With DFT (PBEsol), we obtain for YCu5Te (space group #123) (remark: doubtful: two programs disagree under PBEsol) an average volume per atom of 17 Å^3/atom. Calculations on LaSc2Zn (space group P4mm) with rev-vdW-DF2 (remark: doubtful: it includes the strain energy of another functional's geometry) yield an E_form of -0.1 eV atom⁻¹. Calculations on Rb2NaCaF6 (space group #225) with PET-MAD-S 1.6 (machine-learned potential) yield a K0 of 36 GPa. Calculations on CsLiZnSe2 (space group #119) with r²SCAN+D3(BJ) yield an average volume per atom of 25 Å^3/atom. With r2SCAN meta-GGA, we obtain for TaNbCo2Si2 (space group #115) an average volume per atom of 15 Å^3/atom. With MACE-MPA-0 (machine-learned potential), we obtain for Cd2HgBe2S5 (space group #160) (remark: without LO-TO splitting) a highest Γ-point phonon frequency of 585 cm^-1. In the lab, unstrained NiGe (Pnma) shows a volume of 13.40 Å³/atom (diffraction). Calculations on orthorhombic NiGe (space group #62) (biaxially strained by -2% in the (001) plane) with MACE-MPA-0 (machine-learned potential) yield an average volume per atom of 14 Å^3/atom. With DFT (PBEsol), we obtain for CdSnGeZnO4 (space group #6) an E_form of -1.2 eV atom⁻¹. With PBEsol+DMFT, we obtain for NiO (space group R-3m) a long-time d-shell moment in the paramagnet (maximum over sites) of 1.878 μB and a largest instantaneous d-shell moment m_inst of 1.908 μB. With rVV10, we obtain for HfTeHBr (space group #160) a lowest zone-center optical phonon frequency (negative if imaginary) of 100.8 cm^-1. Calculations on PdCo8 (space group #139) (biaxially strained by +2% in the (001) plane) with DFT (PBEsol) yield a lowest zone-center optical phonon frequency (negative if imaginary) of 136.8 cm^-1. Calculations on V6Sn2O (space group P-3m1) with r2SCAN meta-GGA yield an average volume per atom of 14 Å^3/atom. Calculations on Zn4HgTe5 (space group R3m) (on the lattice of Cd4HgTe5) with PBEsol0+SOC yield a calculated VBM–CBM gap of 1.1 eV. With DFT (PBEsol), we obtain for CdGaAlSe3Te (space group #1) (remark: without LO-TO splitting) a highest Γ-point phonon frequency of 356 cm^-1. Calculations on Nb4Mo (space group #87) (biaxially strained by +1% in the (001) plane) with HSE06 hybrid DFT yield a density of states N(E) averaged over approximately EF ± 0.2 eV of 0.894 states/eV per atom. Calculations on RuNi2Ge3 (space group #123) with DFT-LDA yield a density of states N(E) averaged over approximately EF ± 0.4 eV of 0.434 states/eV per atom. Calculations on Si2GeSn (space group P3m1) (-3% biaxial strain in the (10-10) plane) with LDA+SOC yield a calculated VBM–CBM gap of 0.0 eV. With vdW-DF, we obtain for BaMg2AsSb (space group P3m1) an E_form of -1.0 eV atom⁻¹. With PET-OMat-S (machine-learned potential), we obtain for Pd4AgGaP (space group #123) an elastic constant C44 of 46.65 GPa, a Poisson's ratio (Voigt–Reuss–Hill average) of 0.345, a longitudinal wave speed cL in a polycrystal of 4.654 km/s, a polycrystalline transverse sound velocity of 2.263 km/s and a Debye temperature from elastic wave velocities of 303.4 K. With HSE06 hybrid DFT, we obtain for TiS (space group #62) (fixed TiSe cell) a calculated VBM–CBM gap of 0.0 eV. Calculations on In2SnI4 (space group #12) (pressurized to 1.5 GPa) with r²SCANh+SOC yield a calculated minimum direct energy gap of 1.096 eV. With r2SCAN meta-GGA, we obtain for Ag2CdSnS2Se2 (space group #5) an E_form of -0.4 eV atom⁻¹. With PET-OMat-S (machine-learned potential), we obtain for ZnNi2Ga (space group P4/mmm) an average volume per atom of 12 Å^3/atom. With mBEEF, we obtain for HfVCN (space group #187) (remark: doubtful: it includes the strain energy of another functional's geometry) an E_form of -1.0 eV atom⁻¹. Calculations on CaZr2Ir2 (space group #69) with HSE12s yield an average volume per atom of 22 Å^3/atom. Calculations on Al3BP4 (space group #115) with PET-OMAD-S (machine-learned potential) yield an elastic constant C44 of 62.41 GPa, a Poisson's ratio (Voigt–Reuss–Hill average) of 0.275, an empirical Vickers hardness estimate of 7.715 GPa, a longitudinal wave speed cL in a polycrystal of 8.133 km/s, a polycrystalline transverse sound velocity of 4.534 km/s and a Debye temperature from elastic wave velocities of 573.4 K. With r²SCAN+SOC, we obtain for Cu2HgSnSTe3 (space group #8) (pressurized to 4.5 GPa) a density of states N(E) averaged over approximately EF ± 0.2 eV of 0.032 states/eV per atom. With rev-vdW-DF2, we obtain for Sb2S2Te (space group #160) an average volume per atom of 27 Å^3/atom. Calculations on Pb4Cd2Se3Te3 (space group Cm) with SOGGA yield an E_form of -0.4 eV atom⁻¹. With HSE06 hybrid DFT, we obtain for TaNbRh2Pt2Zn2 (space group #21) an E_form of -0.8 eV atom⁻¹. With r2SCAN meta-GGA, we obtain for Be2RuH6 (space group Fm-3m) a lowest zone-center optical phonon frequency (negative if imaginary) of -752.4 cm^-1, a one-third of the trace of the high-frequency dielectric tensor of 6.889, a n_avg (long-wavelength limit, mean over directions) of 2.625 and a birefringence Δn (ne − no) of 0.000. With HSE06 hybrid DFT, we obtain for RaAl2H6 (space group #160) an effective mass of electrons of 0.60 mₑ.